{"formula": "KCuZrSe3", "sg": "Cmcm", "xc": "HSE06 hybrid DFT", "calculated Eg [eV]": 1.03, "expt.": "band gap 0.9 eV (powder, diffuse reflectance)"}
{"formula": "CsBeSbSe3", "sg": "Cmc2_1", "xc": "HSE06 hybrid DFT", "calculated Eg [eV]": 1.20}
{"formula": "KAgPbF6", "sg": "R3", "xc": "r2SCAN meta-GGA", "calculated Eg [eV]": 0.69}
{"formula": "ZnZrTa2O8", "sg": "P2", "xc": "HSE06 hybrid DFT", "calculated Eg [eV]": 5.29}